Simulation summary

Zr2TaWC4 in P63/mmc by r2SCAN → compression modulus 296 GPa
CsSc9Se12 in P31m by PBEsol → compression modulus 33 GPa
LiCdZn7GaSe8S2 in P2/m by r²SCAN+rVV10 → compression modulus 49 GPa
C49 TiSi2 by PBEsol → compression modulus 142 GPa; vs observed: TiSi2 (Fddd): bulk modulus 148.9 GPa (single crystal, Hill average of Nakamura's measured elastic constants)
Hg(HF)2(OH)F in P21/m by r²SCAN+rVV10 → compression modulus 42 GPa
Hf2Zn2N in P-1 by r2SCAN → compression modulus 123 GPa
Y9Hf10N20 in P-1 by r2SCAN → compression modulus 214 GPa
Ti2Si in P6222 by r2SCAN → compression modulus 145 GPa